Computed values

r²SCAN+rVV10 run on Hf2PdN (space group R3m, no. 160) finished: electronic DOS in a window of about ±0.2 eV centered on the Fermi energy = 0.584 states/eV per atom, avg. Fermi velocity vF = 3.063 10⁵ m/s
HSE06 run on Sn3Pb5O12 (space group P1, no. 1) finished: theoretical min. direct gap = 1.824 eV
r²SCAN+rVV10 run on 1T-stannic selenide (space group P-3m1, no. 164), ε = +4.5% along [11-20], all other strain components zero finished: theoretical min. direct gap = 1.060 eV [experiment: unstrained SnSe2 (CdI2 type (C6), P-3m1): smallest direct gap = 1.62 eV (direct transition, optical absorption)]
PBEsol run on SrCu2 (space group Fd-3m, no. 227) finished: average volume per atom = 18.5 Å3/atom
r2SCAN run on beta-silver aluminium oxide, shear strain of +1.2% between the [001] and [010] directions finished: total energy per atom referenced to zero strain = 0.214 meV/atom, shear stress σs = 0.451 GPa
N12 run on LiAgSc2Se3Te (space group P1, no. 1) (remark: doubtful) finished: hole effective mass (harmonic mean over directions) = 2.611 m_e
r2SCAN run on Cd4PbS3Te2 (space group R3m) finished: electron effective mass m* = 0.21 m_e
r2SCAN run on Ag2AlBTe3Se (space group P1, no. 1) finished: electron effective mass m* = 0.15 m_e
LDA run on Mg2ZrS2O2 (space group Cm, no. 8) finished: E_f = -2.23 eV per atom
r²SCAN+D3(BJ) run on ZrTiSnS6 (space group P3m1, no. 156) (remark: without LO-TO splitting) finished: ω_max(Γ) = 375 1/cm
r2SCAN run on ZrTiN2 (space group P4/mmm, no. 123) finished: ρab (phonon-limited, 300 K) = 27.98 uOhm cm, phonon-limited resistivity along the c axis at room temperature = 22.04 uOhm cm, λep = 1.086, electronic mean free path ℓ at room temperature = 2.715 nm
PBEsol run on In4C2SSe (space group I-4, no. 82) finished: bulk modulus K = 82 GPa
r2SCAN run on CuHg2GaSe4 (space group I-4, no. 82) finished: ρ = 6.955 g/cm³, mean nearest-neighbor separation = 2.478 angstrom, cell parameter a = 5.928 angstrom, length of lattice vector c = 11.55 angstrom, average Ga-site bond length (4 nearest neighbors) = 2.434 angstrom
PBEsol+D3 run on MgCaTe2 (space group P4/mmm) finished: E_f = -1.27 eV per atom
r2SCAN run on CoAl (space group R-3m) finished: elastic modulus C33 = 419.2 GPa, elastic modulus C44 = 129.3 GPa, ν_VRH = 0.215, longitudinal sound velocity vl (polycrystalline) = 7.806 km/s, transverse elastic wave velocity in the polycrystal = 4.706 km/s, elastic Debye temperature θD = 691.9 K [experiment: CoAl (Pm-3m): Debye temperature = 630 K (calorimetric, adiabatic low-temperature calorimetry)]
PBEsol+DMFT run on L12 CrPt3, -1.5% biaxial strain parallel to (001) finished: maximum dynamically screened moment of a d shell in the paramagnetic state = 3.437 μB, maximum short-time (τ = 0) d-shell moment = 3.701 μB
HSE06 run on K2CaMgF6 (space group Fm-3m, no. 225), lattice parameters set to Rb2CaMgF6 values finished: theoretical band gap Eg = 8.75 eV
HSE06+BSE run on Li2TlPO4 (space group I-42m, no. 121) finished: Eb^exc of the direct-exciton ground state = 0.576 eV, first bright exciton energy EX = 3.983 eV, refractive index n at 589 nm with electron-hole interaction = 2.131
HSE06+D3(BJ) run on Sb2Se2Te (space group R-3m, no. 166), uniaxial strain ε = -1% along [0001] finished: theoretical min. direct gap = 0.494 eV
PBEsol run on Cu2Al2SeSTe2 (space group C2), +3% uniaxial strain along [010] finished: total energy per atom referenced to zero strain = 3.057 meV/atom, uniaxial stress σ (positive in tension) = 1.459 GPa
r2SCAN run on Li2YSbTe3Se (space group Pm) finished: hole effective mass (harmonic mean over directions) = 0.324 m_e, maximum zone-centre vibrational frequency of the computational cell = 277.9 1/cm, ΔE_mix vs. P2/m Li2YSbTe4 and P2/m Li2YSbSe4 = -8.929 meV/atom
PBEsol run on 2H-BaNiO3 (space group P63/mmc), +1.5% biaxial strain in the (10-10) plane (remark: doubtful) finished: average high-frequency dielectric constant = 6.310, directionally averaged long-wavelength refractive index = 2.512
vdW-DF3-opt2 run on BaZn2GeAl (space group I4mm, no. 107) finished: average volume per atom = 21.7 Å3/atom
LDA run on LaZrNbO6 (space group P312, no. 149) finished: E_f = -3.57 eV per atom